First-principles data

## Rb2TcClF5 [I4mm]
DFT (r2SCAN) results
volume: 20 Å³ per atom

## Sn6Au4K [Fddd]
DFT (r2SCAN) results
volume: 25 Å³ per atom
measured: volume 23.98 Å³/atom (293 K, diffraction)

## Zn2Pd8Zr [C2/m]
DFT (r2SCAN) results
volume: 15 Å³ per atom

## Mg7Sc2 [P-31m]
DFT (r2SCAN) results
volume: 23 Å³ per atom

## WAc3O6Cl3 [P63/m]
DFT (r2SCAN) results
volume: 17 Å³ per atom

## Rh3VTi4 [P4/mmm]
DFT (r2SCAN) results
volume: 15 Å³ per atom

## VHSeS [R3m]
r²SCAN+rVV10 results
volume: 14 Å³ per atom

## CaPtIn5 [P4/mmm]
DFT (r2SCAN) results
volume: 24 Å³ per atom

## LiNO3·3H2O [Cmcm]
r²SCAN+rVV10 results
volume: 9 Å³ per atom
measured: volume 9.26 Å³/atom (diffraction)

## InPtGe [P4/nmm]
DFT (r2SCAN) results
volume: 20 Å³ per atom

## RuMnLi3O6 [C2]
r²SCAN+U results
volume: 10 Å³ per atom

## PtLa2Ge3 [Pmm2]
DFT (r2SCAN) results
volume: 23 Å³ per atom

## InVSc2C [P4/mmm]
DFT (r2SCAN) results
volume: 17 Å³ per atom

## HgK6F8 [R-3]
DFT (r2SCAN) results
volume: 18 Å³ per atom

## γII-lithium manganese orthosilicate
r²SCAN+U results
volume: 11 Å³ per atom
measured: Li2MnSiO4 (Pmn21): volume 10.52 Å³/atom (295 K, diffraction)

## phosphorus pentabromide [Pbcm]
r²SCAN+rVV10 results
volume: 33 Å³ per atom
measured: volume 32.83 Å³/atom (diffraction)

## CsKZnSn [P21/m]
DFT (r2SCAN) results
volume: 39 Å³ per atom

## InPb2LiI6 [R3]
r²SCAN+rVV10 results
volume: 40 Å³ per atom

## Cr5P4O16 [P-1]
r²SCAN+U results
volume: 12 Å³ per atom

## Ga2MgSr8 [C2/m]
DFT (r2SCAN) results
volume: 43 Å³ per atom

## Ni21W2B6 [Fm-3m]
DFT (r2SCAN) results
volume: 10 Å³ per atom

## Zn4OF6 [P63mc]
DFT (r2SCAN) results
volume: 10 Å³ per atom

## Rh6RuCr [P4/mmm]
DFT (r2SCAN) results
volume: 14 Å³ per atom

## Be2AgNaCl6 [C2/c]
DFT (r2SCAN) results
volume: 22 Å³ per atom